First-principles data

Q: What does HSE06 give for the (001) surface of AlVO4 (space group C2/m) (18.1 Å film)?
A: The E_vac − E_VBM is 8.16 eV.

Task: estimate the HSE06 result for the (010) surface of LuHOSe (space group P2_1/m, No. 11) (3.9 Å film).
Answer: E_vac − E_VBM 5.53 eV

Measurements on GaSe (P-6m2) find an ionisation energy of 5.4 eV (ultraviolet photoemission in ultrahigh vacuum).
Q: What does PBEsol+D3(BJ) give for a sheet of delta-GaSe (space group P63mc) (2 layers)?
A: The E_vac − E_VBM is 5.44 eV.

Q: What does HISS give for the (010) surface of zinc tin oxide ZnSnO3 (space group Pnc2, No. 30) (15.6 Å film)?
A: The E_vac − E_VBM is 7.36 eV.

Q: What does r²SCAN give for the (100) surface of InAl4PSb4 (space group I-4) (19.2 Å film)?
A: The E_vac − E_VBM is 5.19 eV.

Q: What does optPBE-vdW give for the (010) surface of ordered In0.25Ga0.75P0.25As0.75 (space group P1, No. 1) (4.0 Å film)?
A: The E_vac − E_VBM is 5.42 eV.

Q: What does HSE06 give for the (11-20) surface of ordered Cd0.8Zn0.2S0.2Se0.8 (space group R3m, No. 160) (6.3 Å film)?
A: The E_vac − E_VBM is 6.24 eV.

Q: What does r²SCAN give for a neutral Ra vacancy (VRa) in a sheet of radium gallium bromide RaGa2Br6 (36-atom cell)?
A: The E_vac − E_VBM is 6.39 eV.

Q: What does PBEsol+D3(BJ) give for the (100) surface of ordered Ga0.2Al0.8P0.8As0.2 (space group Imm2, No. 44) (7.8 Å film)?
A: The E_vac − E_VBM is 5.61 eV.

Q: What does r2SCAN+D3(BJ) give for the (11-20) surface of SrBeAsH (space group P3m1, No. 156) (7.9 Å film)?
A: The E_vac − E_VBM is 4.27 eV.

Q: What does HSE06 give for the (11-20) surface of SrIrZnSn intermetallic (space group R3m, No. 160) (8.8 Å film)?
A: The E_vac − E_VBM is 3.90 eV.

Task: estimate the PBEsol+D3(BJ) result for the (010) surface of indium aluminum phosphide In2AlP3 (space group Cm, No. 8) (12.2 Å film).
Answer: E_vac − E_VBM 5.37 eV

Q: What does LDA give for the (100) surface of potassium lithium zinc telluride KLiZnTe2 (space group C2/m, No. 12) (6.0 Å film)?
A: The E_vac − E_VBM is 3.79 eV.

Task: estimate the vdW-DF3-opt2 result for a film with its surfaces parallel to the (100) planes of barium zirconium nitride BaZrN2 (about 10 Å thick, with Sr for the outermost Ba).
Answer: E_vac − E_VBM 3.17 eV

Task: estimate the r²SCAN result for the (010) surface of calcium manganese fluoride CaMnF6 (space group C2/m, No. 12) (11.4 Å film).
Answer: E_vac − E_VBM 8.31 eV

Task: estimate the PBEsol result for the (110) surface of ordered Cd0.5Zn0.5S (space group Pmc2_1, No. 26) (3.4 Å film).
Answer: E_vac − E_VBM 5.86 eV

Q: What does HSE06 give for the (11-20) surface of rubidium lithium yttrium chloride RbLi2YCl6 (space group R-3, No. 148) (9.7 Å film)?
A: The E_vac − E_VBM is 8.15 eV.

Q: What does TASK give for a (010) film of Ga3PAs2 (about 10 Å thick ({10-10} on the underlying hexagonal axes))?
A: The E_vac − E_VBM is 5.09 eV.

Q: What does r2SCAN+D3(BJ) give for a nanosheet of SbSeCl (remark: doubtful)?
A: The E_vac − E_VBM is 5.99 eV.

Task: estimate the v2-sregTM result for the (010) surface of arsenopyrite-type FeAsTe (6.0 Å film).
Answer: E_vac − E_VBM 5.09 eV

Task: estimate the HSE12s result for a nanosheet of ordered InSe0.75S0.25.
Answer: E_vac − E_VBM 6.60 eV

Task: estimate the HISS result for the (001) surface of LiScSi2O6 pyroxene (space group C2/c, No. 15) (5.0 Å film).
Answer: E_vac − E_VBM 7.93 eV

Task: estimate the r²SCAN result for the (010) surface of calcium lanthanum silver telluride CaLaAgTe3 (space group P2_1/m, No. 11) (6.5 Å film).
Answer: E_vac − E_VBM 4.82 eV

Task: estimate the PBEsol result for the (100) surface of ordered Rb0.8K0.2F (space group I4/mmm, No. 139) (7.9 Å film).
Answer: E_vac − E_VBM 5.44 eV

Task: estimate the r2SCAN+SOC result for the (010) surface of lanthanum indium oxide LaInO3 (space group P2_1/m, No. 11) (6.1 Å film).
Answer: E_vac − E_VBM 5.37 eV

Task: estimate the LDA result for the (010) surface of lanthanum cobalt carbide LaCoC (space group P2_1/c, No. 14) (6.2 Å film).
Answer: E_vac − E_VBM 2.68 eV

Task: estimate the HISS result for the (11-20) surface of ordered AlAs0.4Sb0.6 (space group R3m, No. 160) (6.3 Å film).
Answer: E_vac − E_VBM 5.67 eV

Q: What does r²SCAN give for the (010) surface of ordered ZnS0.25Se0.75 (space group Cm, No. 8) (9.8 Å film)?
A: The E_vac − E_VBM is 6.02 eV.

Q: What does HSE06 give for the (11-20) surface of rubidium hafnium fluoride Rb2HfF6 (space group P-3m1, No. 164) (12.2 Å film)?
A: The E_vac − E_VBM is 9.65 eV.

Task: estimate the PBEsol result for the (010) surface of cesium cadmium tin telluride Cs2Cd2SnTe4 (space group C2/m, No. 12) (7.0 Å film).
Answer: E_vac − E_VBM 3.11 eV

Q: What does HISS give for the (110) surface of cesium manganese bromide Cs2MnBr6 (space group Fm-3m, No. 225) (11.2 Å film)?
A: The E_vac − E_VBM is 7.48 eV.

Task: estimate the PBEsol+D3 result for a nanosheet of ε-InSe (space group P-6m2, No. 187) (2 layers).
Answer: E_vac − E_VBM 5.66 eV